Simulation summary

Ca<sub>2</sub>PtCuAl<sub>4</sub> (space group Amm2, #38) | DFT (r2SCAN) | volume: 20 Å³/atom
NaSrAs (space group Pnma, #62) | r2SCAN+rVV10 | volume: 27 Å³/atom; vs measured: NaSrAs (P-62m): volume = 27.04 Å³/atom (diffraction)
FeCo<sub>6</sub>Ni (space group Amm2, #38) | DFT (r2SCAN) | volume: 11 Å³/atom
Rb2Ca2USe6 (space group C2/m) | r2SCAN+rVV10 | volume: 33 Å³/atom